Computed values

With HSE12s, we obtain for a (001)-oriented BaNCOI surface [#62] (film 17.7 angstroms in thickness) a computed band gap of 4.98 eV.
Calculations on a (110)-oriented TiTaMoAl surface [#99] (film 6.9 angstroms in thickness) with DFT-HSE06 yield a computed band gap of 0.00 eV.
With DFT-HSE06, we obtain for the (110) surface of Fe5Co3PtNi [P4mm] (5.8 Å film) a computed band gap of 0.00 eV.
With DFT-PBEsol, we obtain for a (001)-oriented HfPdSi surface [#62] (film 3.8 angstroms in thickness) a computed band gap of 0.00 eV.
With DFT-PBEsol, we obtain for a slab model of the (100) surface of Mg2LaZn2 (roughly 9 angstroms thick, using the ordered phase's crystallographic axes) a computed band gap of 0.00 eV.
With HISS, we obtain for the (010) surface of Ag2Al [Cm] (4.4 Å film) a computed band gap of 0.00 eV.
With DFT-HSE06, we obtain for RbNaCuP [#11] a computed band gap of 1.59 eV.
Calculations on Sb2Ge2O7 [#12] with M06 yield a computed band gap of 3.46 eV.
With DFT-r2SCAN, we obtain for a (100)-oriented LaZnAs2 surface [#129] (film 8.1 angstroms in thickness) a computed band gap of 0.00 eV.
With DFT-r2SCAN, we obtain for a (11-20)-oriented PbSnSSe surface [#160] (film 8.4 angstroms in thickness) (remark: doubtful: the cells may differ in a second way, such as a distortion that only some of them made, so their differences needn't come from the stated change) a computed band gap of 1.10 eV.
Calculations on a slab model of the (11-20) surface of TiZnGa (thickness ≈ 8 Å, Al substituted for the outermost Ga) with DFT-HSE06 yield a computed band gap of 0.00 eV.
Calculations on a two-dimensional crystal of Janus SnSSe [#156] (number of layers: 1) with HSE06@PBE yield a computed band gap of 1.70 eV. Measurements on SnSSe (alloy, P-3m1) find a band gap of 1.59 eV (nanostructure, diffuse reflectance).
Calculations on ordered ScSe0.5S0.5 [#160] with DFT-HSE06 yield a computed band gap of 0.00 eV.
With r2SCAN-L, we obtain for NiTeBr [#2] a computed band gap of 0.00 eV.
With HISS, we obtain for the (11-20) surface of MgZrO3 [R-3] (8.0 Å film) a computed band gap of 5.74 eV.
Calculations on the (010) surface of ZrCoGe [Pnma] (3.9 Å film) with DFT-HSE06 (remark: doubtful) yield a computed band gap of 0.27 eV.
With DFT (LDA), we obtain for CsTl3Cd2Ti2O8 [#81] a computed band gap of 2.32 eV.
With DFT-PBEsol, we obtain for a (100)-oriented Ga4AlN3P2 surface [#5] (film 11.5 angstroms in thickness) a computed band gap of 0.52 eV.
With DFT-HSE06, we obtain for the (001) surface of CoNi2Al2 [I4/mmm] (7.2 Å film) a computed band gap of 0.00 eV.
Calculations on a slab model of the (100) surface of BaCoSi2 (roughly 10 angstroms thick, using the ordered phase's crystallographic axes) with HISS yield a computed band gap of 0.00 eV.
Calculations on a (11-20)-oriented RhCu2Al3 surface [#164] (film 6.3 angstroms in thickness) with DFT-HSE06 yield a computed band gap of 0.00 eV.
Calculations on ZrPtSe2Te2 [#8] with r2SCAN+D3(BJ) yield a computed band gap of 0.00 eV.
Calculations on a two-dimensional crystal of HgNO3I [#62] (number of layers: 1) with PBEsol+D3(BJ) yield a computed band gap of 2.34 eV.
With HSEsol, we obtain for Nb2WMo2S10 [#8] a computed band gap of 0.00 eV.
With DFT-HSE06, we obtain for a (11-20)-oriented Co4NiCu surface [#156] (film 4.9 angstroms in thickness) a computed band gap of 0.00 eV.
Calculations on a (001)-oriented K2TlVSe4 surface [#121] (film 11.4 angstroms in thickness) with DFT-HSE06 yield a computed band gap of 1.85 eV.
Calculations on Ti3Ir2CuGaAl2 [Amm2] with HSE12s yield a computed band gap of 0.00 eV.
Calculations on a slab model of the (10-10) surface of Mg2Ir3Sb (about 8 Å thick, orientation given in the ordered crystal's axes, with zinc in place of the outermost magnesium) with DFT-HSE06 yield a computed band gap of 0.00 eV.
Calculations on RbBS3 [#14] with DFT-r2SCAN yield a computed band gap of 2.67 eV.
With DFT-r2SCAN, we obtain for the (100) surface of La3NiCu3 [C2/m] (10.0 Å film) a computed band gap of 0.00 eV.
Calculations on a (110)-oriented PtGaGe surface [#216] (film 8.4 angstroms in thickness) with HSE12s+SOC yield a computed band gap of 0.00 eV.
With DFT-HSE06, we obtain for Ti3SiO8 [Immm] a computed band gap of 3.15 eV.